Computed values

HSE06 gives orthorhombic tridymite (silicon dioxide) [C222₁] ([100] axis strained uniaxially by +1%) a calculated direct band gap of 7.379 eV. Experimentally, unstrained SiO2 (P42/mnm) has an optical gap of 8.75 eV (single crystal, 290 K, optical absorption threshold).
MS0 predicts that copper germanium sulphide (Cu₂GeS₃) [Cm] (ordered Cm structure) has a D(E) averaged from about 0.4 eV below to about 0.4 eV above E_F of 0.326 states/eV per atom.